Calculated properties

With Stillinger-Weber (force field), we obtain for HgZn2SeTe2 (P3m1) (-2.4% biaxial strain in the (0001) plane) a lowest optical phonon at the zone centre (negative if imaginary) of 41.19 cm⁻¹. With DFT-LDA, we obtain for cubic Ti₂C a density of states within about 0.4 eV of the Fermi level of 0.555 states/eV per atom. With SevenNet-0 (machine-learned potential), we obtain for Ge1 Hf1 O4 (Cmmm) (remark: without LO-TO splitting) a top optical phonon of 767 cm⁻¹. With PET-OMAD-S+D3(BJ) (machine-learned potential), we obtain for Al4 S1 Se3 (P3m1) (remark: without LO-TO splitting) a top optical phonon of 467 cm⁻¹. Calculations on Ge5 Si3 (P3m1) ([1-100] axis strained uniaxially by +3.6%) with GGA-PBE yield a theoretical band gap of 0.00 eV. With SevenNet-l3i5 (machine-learned potential), we obtain for the cesium iridium platinum fluoride Cs₄IrPtF₁₂ (P-3m1) an energy of formation of -2.23 eV per atom. Calculations on the lead bismuth vanadium oxide Pb₂BiVO₆ (Pmm2) with MACE-MPA-0 (machine-learned potential) (remark: without LO-TO splitting) yield a top optical phonon of 904 cm⁻¹. With WC, we obtain for the chromium silicide Cr₃Si (Pm-3n) (remark: doubtful: it includes the strain energy of another functional's geometry) an energy of formation of -0.35 eV per atom. In the lab, Cr3Si (Pm-3n) shows a formation enthalpy of -33.7 kcal/mol (298 K). Calculations on CsCl-type AgLa (Pm-3m) with r²SCAN yield a density of states within about 0.2 eV of the Fermi level of 0.880 states/eV per atom and a mean Fermi velocity of 5.213 10⁵ m/s. With rSCAN, we obtain for the manganese vanadium oxide MnVO₄ (P2₁/c) a density of states within about 0.4 eV of the Fermi level of 0.224 states/eV per atom, a spin polarisation near the Fermi level of 98.12 % and a largest spin moment on one atom of 3.216 μB. With GGA-PBEsol, we obtain for the aluminum antimonide AlSb (P4/mmm) a volume of 21.8 Å³ per atom. In experiments on AlSb (F-43m), the volume is 28.86 Å³/atom (diffraction). Calculations on As1 In2 P1 (P-4m2) with GGA-PBEsol yield a volume of 26.8 Å³ per atom.